- chromium iridium telluride CrIrTe [Cmcm], pressure: 2 GPa: r²SCAN+D3(BJ) density of states within about 0.2 eV of the Fermi level 0.362 states/eV per atom
- Co₅Cu₂ intermetallic [Immm]: EAM (force field) (remark: without LO-TO splitting) top optical phonon 301 cm-1
- awaruite (Ni₃Fe), biaxially strained by +1.5% in the (111) plane: rMS-RPBEl volume 11.1 Å³/atom; vs measured: unstrained Ni3Fe (Pm-3m): volume = 11.14 Å³/atom (diffraction)
- LaCoZn₃ intermetallic [Pm3̄m], pressure: 15 GPa: SCAN (remark: doubtful) spin polarisation near the Fermi level -1.13 %, largest spin moment on one atom 0.677 μB
- W₃S₂Se₂Te₂ [P3m1], P3m1 atomic arrangement with 8% mixed pairs: rev-vdW-DF2 energy relative to the P3m1 order with 0% unlike pairs -10.24 meV/atom
- C₂H₄FNS [P1̄]: PBE0 calculated band gap 4.60 eV
- Pt7Al [Fm-3m], +3% uniaxial strain along [111], other dimensions held: SCAN+rVV10 (remark: doubtful: the average over energy may be far from the value at the Fermi level itself, and can even change the other way) density of states within about 0.2 eV of the Fermi level 1.032 states/eV per atom
- TaSi₃CGe₃ [P3m1]: r2SCAN calculated band gap 0.00 eV